DFT results

MoWB in P4/nbm, 2 + 2 superlattice; r2SCAN+SOC; volume: 12.2 Å³/atom
PtAuIn3 intermetallic in P2/m, no. 10, 1 + 1 superlattice; PET-MAD-S 1.6 (machine-learned potential); volume: 21.3 Å³/atom
NiCuSn4 intermetallic in P4/mmm, no. 123; MACE-MPA-0 (machine-learned potential); volume: 22.1 Å³/atom
Sc3CuPt intermetallic in P2/c, no. 13, 2 + 2 superlattice; GGA-PBEsol; volume: 19.6 Å³/atom
magnesium zinc carbide MgZnC in P3m1, no. 156, 3 + 3 superlattice; SevenNet-l3i5 (machine-learned potential); volume: 12.1 Å³/atom
YSrO2Br in I4mm, no. 107; HSE; volume: 21.4 Å³/atom
calcium rhodium oxide CaRhO in P42/mmc, no. 131; r²SCAN; volume: 15.5 Å³/atom
CdCaSi2O6 in P4/mmm, no. 123, 1 + 1 superlattice; GGA-PBEsol; volume: 9.1 Å³/atom
CuBSeS in I212121, 1 + 1 superlattice; SevenNet-0+D3(BJ) (machine-learned potential); volume: 15.1 Å³/atom
full-Heusler AlFeCo2; LDA; volume: 10.7 Å³/atom
PtYSiGe in Amm2, no. 38, 1 + 1 superlattice; GGA-PBEsol; volume: 18.5 Å³/atom
niobium tin arsenide NbSnAs in P4/nmm, no. 129; GGA-PBEsol; volume: 19.5 Å³/atom
digallium tritelluride (Ga2Te3) in I41md, no. 109; r²SCAN; volume: 35.7 Å³/atom
SnPbCdZnK2Rb2 in Cm, no. 8, 2 + 2 superlattice; r²SCAN; volume: 39.1 Å³/atom
iron cobalt zinc silicide Fe2Co4ZnSi in P4/nmm, no. 129, 2 + 2 superlattice; LDA; volume: 10.5 Å³/atom
niobium mononitride (NbN) in P-62m, no. 189; r²SCAN; volume: 11.5 Å³/atom; vs lab value: NbN (Fm-3m): volume = 10.52 Å³/atom (diffraction)
Au2NiGa intermetallic in I4/mmm, no. 139; GGA-PBEsol; volume: 14.7 Å³/atom
NbW5 intermetallic in C2/m, no. 12; HSE; volume: 16.1 Å³/atom
YGa2 in C2/m; GGA-PBEsol; volume: 20.6 Å³/atom; vs lab value: YGa2 (P6/mmm): volume = 21.10 Å³/atom (diffraction)
InSeS in C2/m, no. 12; GGA-PBEsol; volume: 22.6 Å³/atom
SnAu intermetallic in P6/mmm, no. 191, 4 + 4 superlattice; r2SCAN-L; volume: 23.5 Å³/atom; vs lab value: SnAu (P63/mmc): volume = 22.35 Å³/atom (diffraction)
Mg2SrAsP in Cmme, no. 67, 2 + 2 superlattice; GGA-PBEsol; volume: 22.9 Å³/atom
perovskite-type rubidium niobate in Amm2, no. 38; GGA-PBEsol; volume: 13.4 Å³/atom; vs lab value: volume = 13.63 Å³/atom (300 K, diffraction)
Ta2VFe intermetallic in P4/mmm, no. 123; r²SCAN (remark: doubtful); volume: 15.0 Å³/atom
Mg2LaSmCu4 in P-3m1, 2 + 2 superlattice; GGA-PBEsol; volume: 19.5 Å³/atom
Y2AlSn2 in Immm; PET-OMat-S (machine-learned potential); volume: 25.6 Å³/atom
YNi4In intermetallic in F-43m, no. 216; r²SCAN; volume: 14.3 Å³/atom
MnIr3 intermetallic in P63/mmc, no. 194; r²SCAN (remark: not the ground state); volume: 14.0 Å³/atom
GaAlSe2Te in R3m, no. 160; PET-OMAD-S+D3(BJ) (machine-learned potential); volume: 23.4 Å³/atom
strontium magnesium tin germanide SrMg2SnGe in P4/mmm, no. 123, 2 + 2 superlattice; r²SCAN; volume: 25.6 Å³/atom
D022 NbAl3 in I4/mmm; r²SCAN; volume: 15.7 Å³/atom
samarium cobalt silicide SmCoSi in P4/nmm, no. 129; GGA-PBEsol; volume: 17.7 Å³/atom